DFT results

HfTaSi in Pnma
functional: MACE-MPA-0 (machine-learned potential)
GH: 100.7 GPa
modulus of elasticity (Hill average): 255.3 GPa
Poisson's ratio (Hill): 0.267
longitudinal sound speed in the polycrystalline material: 5.080 km s⁻¹
shear sound speed (polycrystalline): 2.863 km s⁻¹
θD from elastic constants: 365.6 K

Sn2GeSe6 in P-31m, -1.2% equibiaxial strain in (0001)
functional: MACE-MPA-0+D3(BJ) (machine-learned potential)
total energy per atom referenced to zero strain: 2.648 meV atom⁻¹
mean in-plane normal stress in the tension-positive convention: -1.485 GPa

Pd2RuIrGe2 in P-6m2
functional: PBEsol
density of states within about 0.2 eV of the Fermi energy: 0.732 states/eV per atom

CsMgF3 in Pm-3m, under uniaxial strain of +3% in the [111] direction, other dimensions fixed
functional: PBE
CBM effective mass: 0.44 m_0

BAs in P63/mmc, -1.5% biaxial strain in the (0001) plane
functional: LDA
total energy per atom referenced to zero strain: 12.63 meV atom⁻¹
mean in-plane normal stress in the tension-positive convention: -7.849 GPa

GaSe, sheet, +0.5% uniaxial strain along a shortest lattice vector
functional: GLLB-SC
CBM effective mass: 0.17 m_0

ZrTiSiGe in Pm
functional: PET-OMAD-S (machine-learned potential)
volume per atom: 16.4 Å³ per atom

WMoS2Se2 in P-6m2, +3% biaxial strain in the (0001) plane
functional: PBE+D3(BJ)
total energy per atom referenced to zero strain: 24.61 meV atom⁻¹
mean in-plane normal stress in the tension-positive convention: 6.958 GPa

TaZrSe2 in P-6m2
functional: SevenNet-0 (machine-learned potential)
remark: without LO-TO splitting
ω_max(Γ): 244 cm⁻¹

KVW2O9 in Cmmm
functional: PBE+U
maximum site-projected spin moment: 0.000 μ_B

Cs2KInI6 in Fm-3m, under biaxial strain of +2.4% in the (001) plane, other dimensions fixed
functional: r2SCAN
total energy per atom referenced to zero strain: 4.840 meV atom⁻¹
mean in-plane normal stress in the tension-positive convention: 0.643 GPa

InAlSb2 in R3m
functional: PET-OMAD-S+D3(BJ) (machine-learned potential)
enthalpy of formation: 0.00 eV atom⁻¹

CdZn3S2Se2 in P3m1, under biaxial strain of -3.6% in the (0001) plane, other dimensions fixed
functional: GLLB-SC
hole conductivity effective mass (directional harmonic mean): 0.431 m_0

Cr6RuCoN2 in P4/mmm
functional: SevenNet-l3i5 (machine-learned potential)
GH: 57.90 GPa
modulus of elasticity (Hill average): 162.5 GPa
stiffness matrix element C11: 452.9 GPa
stiffness matrix element C12: 179.8 GPa
stiffness matrix element C13: 189.2 GPa
stiffness matrix element C33: 511.8 GPa

Sn3Se4S2, 2D sheet, uniaxial strain εyy = -2%, y in-plane and ⊥ shortest lattice vector
functional: HSE06@PBE
ionisation energy: 6.61 eV

ZnSO4 in Pnma, -1% biaxial strain in the (100) plane
functional: PBE
volume per atom: 11.8 Å³ per atom
measured: unstrained ZnSO4 (Pnma): volume 11.55 Å³/atom (diffraction)